First-principles data

TM predicts that intermetallic Hf$_{2}$PtPd (#65) has a V/N of 17.8 Å³/atom.

SevenNet-l3i5+D3(BJ) (machine-learned potential) predicts that LaScIn2O6 (R-3) has a V/N of 15.2 Å³/atom.

Experiment gives unstrained Ni3V (I4/mmm) a volume of 11.31 Å³/atom (diffraction). MEAM (force field) predicts that D022 Ni$_{3}$V (#139) (+1.6% axial strain in the [001] direction) has a V/N of 12.1 Å³/atom.

MACE-MPA-0 (machine-learned potential) predicts that CaSb2TiO6 (R3) has a V/N of 15.6 Å³/atom.

HSE06 hybrid DFT predicts that CdLi$_{2}$SiSe$_{4}$ (#82) (-1.6% axial strain in the [100] direction) has a V/N of 24.2 Å³/atom.

vdW-DF3-opt2 predicts that Ca2PN3 (Cmc21) has a V/N of 13.8 Å³/atom.

r2SCAN meta-GGA predicts that Al$_{2}$In$_{3}$Sb$_{2}$As$_{3}$ (#160) (+2% axial strain in the [1$\bar{1}$00] direction) has a V/N of 29.1 Å³/atom.

r2SCAN meta-GGA gives B7N6As (R3m) a V/N of 7.3 Å³/atom.

DFT-LDA predicts that Al$_{2}$GaBP$_{4}$ (#38) has a V/N of 17.6 Å³/atom.

PET-OMAD-S (machine-learned potential) predicts that intermetallic Au$_{2}$In (#139) has a V/N of 18.7 Å³/atom.

r2SCAN+rVV10 gives GePbC$_{3}$ (#166) a V/N of 13.3 Å³/atom.

r2SCAN+rVV10 predicts that the cobalt copper chromium sulfide CoCuCrS$_{4}$ (#16) (remark: doubtful) has a V/N of 19.8 Å³/atom.

r2SCAN meta-GGA predicts that AlGaIn2As3P (Cm) ((001)-plane biaxial strain: +2%) has a V/N of 25.4 Å³/atom.

MACE-MPA-0 (machine-learned potential) gives PbSi7C2Ge6 (Imm2) (+1.6% uniaxial strain along [001]) a V/N of 19.6 Å³/atom.

PET-OMAD-S (machine-learned potential) predicts that Ti4AlBi (#12) has a V/N of 17.6 Å³/atom.

Measurements on unstrained Sn4Au (Aea2) find a volume of 24.84 Å³/atom (diffraction). HSE06 hybrid DFT predicts that η-Sn$_{4}$Au (#68) (biaxially strained by +1.6% in the (010) plane) has a V/N of 25.7 Å³/atom.

r2SCAN+D3(BJ) gives the titanium molybdenum sulfide TiMoS$_{4}$ (#6) a V/N of 18.2 Å³/atom.

DFT-LDA predicts that the nickel gallium antimonide Ni$_{2}$GaSb (#187) has a V/N of 15.0 Å³/atom.

DFT (PBEsol) predicts that intermetallic AgInSn (#38) has a V/N of 22.4 Å³/atom.

SevenNet-l3i5 (machine-learned potential) predicts that Cd$_{5}$S$_{3}$Se$_{2}$ (#119) (+1% axial strain in the [001] direction) has a V/N of 27.7 Å³/atom.

DFT (PBEsol) gives the barium calcium tantalum oxide Ba$_{2}$CaTa$_{2}$O$_{8}$ (#166) a V/N of 16.4 Å³/atom.

HSE06 hybrid DFT gives the zirconium titanium hafnium nitride ZrTiHfN$_{3}$ (#44) a V/N of 11.0 Å³/atom.

SCAN gives half-Heusler lanthanum platinum bismuthide a V/N of 27.2 Å³/atom.

r2SCAN meta-GGA predicts that TaNb2P5 (Cmc21) has a V/N of 17.8 Å³/atom.